According to PBE, NbN (space group Fm-3m) has an atomic volume of 10.9 Å³/atom. When NbN (Fm-3m) is measured, the volume is 10.52 Å³/atom (diffraction).

According to PET-OMAD-S (machine-learned potential), monoclinic ordered Ge0.5Si4.5C (space group Cm) has a bulk modulus B of 107 GPa.